Calculated properties

When SnSi2Ge3 (Cm) is calculated with HSE06@PBE, the computed widest gap in the density of states around E_F is 0.797 eV and the computed electronic gap between occupied and empty levels is 0.797 eV.

We ran r²SCAN on Be4TiV (No. 216) and found that its N(E) within ~0.4 eV of E_F is 0.367 states/eV per atom, its spin polarization near the Fermi level is -49.22 % and its maximum local spin moment is 1.739 Bohr magnetons.

We ran PBE on the (11-20) surface of GeSi2C2Sn (P3m1) (7.0 Å film) (remark: doubtful: it includes the strain energy of another functional's geometry) and found that its surface energy per unit area is 0.84 J/m².

When a 2D form of NbSSe is calculated with PBE, the work function is 5.82 eV.

We ran PBEsol on a Fe3Co(010) slab (No. 65) (4.0 Å film) (remark: doubtful) and found that its N(E) within ~0.2 eV of E_F is 0.975 states/eV per atom.

When a neutral Sb vacancy in BaCd2Sb2 (No. 164) (30-atom cell) is calculated with PBE, the N(E) within ~0.4 eV of E_F is 0.135 states/eV per atom.

We ran PBE+D3(BJ) on Br substituting for S (site 3 of 4) in MoWS2Te2 (P3m1) (8.33% Br) and found that its length of lattice vector a is 3.334 Å, its unit cell dimension c is 25.85 Å, its ⟨d_NN⟩ (dopant site, 3-fold coordination) is 2.651 Å and its relative change in mean atomic volume is 1.218 %.

We ran PBEsol on Zn4S3Se (Amm2) and found that its volume per atom is 20.0 Å3/atom.

We ran PBE on Sn substituting for Bi in ScBiAl2O6 (R3) (1 in 4) and found that its total spin magnetic moment of the cell is 0.998 Bohr magnetons and its maximum local spin moment is 0.340 Bohr magnetons.

When a sheet of BiSbSeTe2 (R3m) (1 layer) is calculated with PET-MAD-S 1.6+D3(BJ) (machine-learned potential), the formation enthalpy is -0.19 eV/atom.

We ran r²SCAN on a neutral H interstitial in wurtzite MgTe (P63mc) (36-atom cell, Te-rich) and found that its formation energy is 2.41 eV.

We ran PBE on a TaTiRu2(110) slab (No. 123) (6.6 Å film) and found that its surface energy per unit area is 2.31 J/m².

When ordered Sr0.5Ca0.5Te (No. 123) is calculated with r²SCAN, the length of lattice vector a is 4.636 Å, the unit cell dimension c is 6.554 Å, the ρ_calc is 4.515 g/cm^3, the mean nearest-neighbour (NN) spacing is 3.277 Å and the shortest interatomic distance d_min is 3.277 Å.

We ran PBEsol on a Co substitutional in bcc elemental iron (No. 229) (1 in 32) and found that its N(E) within ~0.4 eV of E_F is 0.918 states/eV per atom, its spin polarization near the Fermi level is 32.03 %, its total spin magnetic moment of the cell is 68.1 Bohr magnetons and its maximum local spin moment is 2.232 Bohr magnetons.

When an AgCuNiSn(100) slab (No. 31) (6.7 Å film) is calculated with MACE-MPA-0 (machine-learned potential), the surface energy per unit area is 0.84 J/m².

We ran PBEsol on a GeSc2SeTe3(010) slab (No. 44) (5.7 Å film) (remark: doubtful: it includes the strain energy of another functional's geometry) and found that its surface energy per unit area is 0.31 J/m².

When IrNiGeSi (Pmc21) is calculated with PET-OMat-S (machine-learned potential), the lowest ω_opt(Γ) (< 0 if imaginary) is 96.81 1/cm.

When inverse Heusler Mn2RuSi is calculated with PBE (remark: doubtful), the volume per atom is 12.1 Å3/atom.

When the (111) surface of fluorite-type CoSi2 (Fm-3m) (9.2 Å film) is calculated with LDA, the N(E) within ~0.2 eV of E_F is 0.697 states/eV per atom.

When an elemental ruthenium(0001) slab (4.3 Å film) is calculated with PBEsol, the N(E) within ~0.2 eV of E_F is 1.381 states/eV per atom.

When AlScO3 (No. 12) is calculated with PBE, the volume per atom is 10.7 Å3/atom. Experiment gives AlScO3 (Pnma) a volume of 9.30 Å³/atom (283 K, diffraction).

We ran PBE on a La atom occupying a Ba lattice site in Ba2HfS4 (No. 139) (25% La) and found that its length of lattice vector a is 4.985 Å, its unit cell dimension c is 15.30 Å, its ⟨d_NN⟩ (dopant site, 9-fold coordination) is 3.223 Å and its relative change in mean atomic volume is -2.767 %.

We ran r²SCAN+D4 on a neutral Al antisite on the Si site (site 1 of 2) in kyanite (Al2SiO5) (No. 2) (32-atom cell) and found that its computed widest gap in the density of states around E_F is 6.474 eV and its computed electronic gap between occupied and empty levels is 0.000 eV. Experimentally, undoped Al2SiO5 (kyanite, P-1) has a band gap of 9.4 eV (300 K, normal-incidence specular reflectance).

We ran LDA on a Ca2GaSn(010) slab (No. 38) (6.8 Å film) and found that its work function is 3.40 eV.